Simulation summary

Calculations on cubic InN (F-43m, cubic) with HSEsol yield a calculated E_gap of 0.48 eV. Experimentally, InN (F-43m) has a band gap of 0.61 eV (zincblende, direct). Calculations on rhombohedral ZrGa2BaO6 (R32, rhombohedral) with PBE0@PBE yield a calculated E_gap of 5.15 eV. Calculations on monoclinic BiSb3SeTe5 (Cm, monoclinic) with PBE+D3(BJ) yield a calculated E_gap of 0.00 eV. With HSE06@PBE, we obtain for orthorhombic ordered AlP0.75As0.25 (Pmm2, orthorhombic) a calculated E_gap of 2.01 eV. With PBEsol, we obtain for orthorhombic Si2C3 (Imma, orthorhombic) a calculated E_gap of 0.00 eV. Calculations on orthorhombic CrWO4 (Immm, orthorhombic) (+3% shear strain between [001] and [010]) with PBE yield a calculated E_gap of 0.00 eV. Calculations on orthorhombic Al4TaTi (Amm2, orthorhombic) with PW91 yield a calculated E_gap of 0.00 eV. With LAK, we obtain for an ultrathin sheet of LiO4Br a calculated E_gap of 4.30 eV. Calculations on monoclinic Ni7CoGe4Si4 (Pm, monoclinic) (+2% biaxial strain in the (010) plane) with r2SCAN yield a calculated E_gap of 0.00 eV. Calculations on MgZnGe4O10 (Amm2) with PBEsol yield a calculated E_gap of 1.58 eV. With TPSS, we obtain for trigonal AlGa5N4As2 (P3m1, trigonal) a calculated E_gap of 0.00 eV. With PBE0@PBE, we obtain for InB2AlN4 (P3m1) a calculated E_gap of 2.53 eV. Calculations on Y3Al5N8 (Cm) with HSE06@PBE yield a calculated E_gap of 3.03 eV. With PBE0@PBE, we obtain for an ultrathin sheet of GaBiSeTe2 a calculated E_gap of 2.26 eV. Calculations on orthorhombic Ga3AsP2 (Imm2, orthorhombic) with PBEsol yield a calculated E_gap of 1.27 eV. With PBE+D3(BJ), we obtain for monoclinic ordered MoSe1.25Te0.75 (Pm, monoclinic) a calculated E_gap of 0.61 eV. With PBEsol, we obtain for hexagonal ordered TaAs0.5P0.5 (P-6m2, hexagonal) (+3% uniaxial strain along [11-20], other dimensions held) a calculated E_gap of 0.00 eV. With PBE, we obtain for trigonal ordered WSe0.5Te1.5 (P3m1, trigonal) (-3% uniaxial strain along [1-100]) a calculated E_gap of 0.73 eV. Calculations on rhombohedral Ga2CS (R3m, rhombohedral) (-2% uniaxial strain along [0001]) with MS2 yield a calculated E_gap of 1.12 eV. Calculations on tetragonal Ti2SrBaO6 (P4mm, tetragonal) with GW (G0W0@PBE) yield a calculated E_gap of 3.29 eV. Measurements on Ti2SrBaO6 (alloy, Pm-3m) find a band gap of 3.46 eV (film, optical absorption edge). Calculations on monoclinic Ge3Sb2Se3Te3 (C2/m, monoclinic) (+0.8% biaxial strain in the (001) plane) with LDA yield a calculated E_gap of 0.00 eV. With HSE06, we obtain for tetragonal ordered Mg0.75Zn0.25O (P4/mmm, tetragonal) a calculated E_gap of 4.47 eV. Calculations on cubic MgTe (Fm-3m, cubic) (+1% biaxial strain in the (001) plane) with r2SCAN yield a calculated E_gap of 0.91 eV. Measurements on unstrained MgTe (F-43m) find a band gap of 3.5 eV (quoted in the Experimental column of Table 1). Calculations on tetragonal Rb5PF2 (P4/mmm, tetragonal) with PBE yield a calculated E_gap of 0.00 eV. With PBE0@PBE, we obtain for beta-Si3N4 (P6_3/m, hexagonal) (started as P63/m) a calculated E_gap of 6.42 eV. In the lab, Si3N4 (amorphous) shows a band gap of 4.8 eV (photoelectron spectroscopy). With LDA, we obtain for WMo3Se8 (Pmm2) (+2.25% uniaxial strain along [100]) a calculated E_gap of 0.78 eV. Calculations on AlZr2C MAX phase (-1% biaxial strain in the (0001) plane) with PBEsol yield a calculated E_gap of 0.00 eV. With GW (G0W0@PBE), we obtain for orthorhombic BiSbO4 (Cmmm, orthorhombic) a calculated E_gap of 1.90 eV. Calculations on CsKHCl (P4mm) (-1.2% uniaxial strain along [001]) with HSE06@PBE yield a calculated E_gap of 3.94 eV. With PBEsol, we obtain for hexagonal NiTiPd2Ge2 (P-6m2, hexagonal) a calculated E_gap of 0.00 eV. Calculations on tetragonal Co9NbTaTi (P4mm, tetragonal) (+1% biaxial strain in the (001) plane) with PBE yield a calculated E_gap of 0.00 eV. Calculations on hexagonal WTaB4 (P-6m2, hexagonal) with SCAN yield a calculated E_gap of 0.00 eV.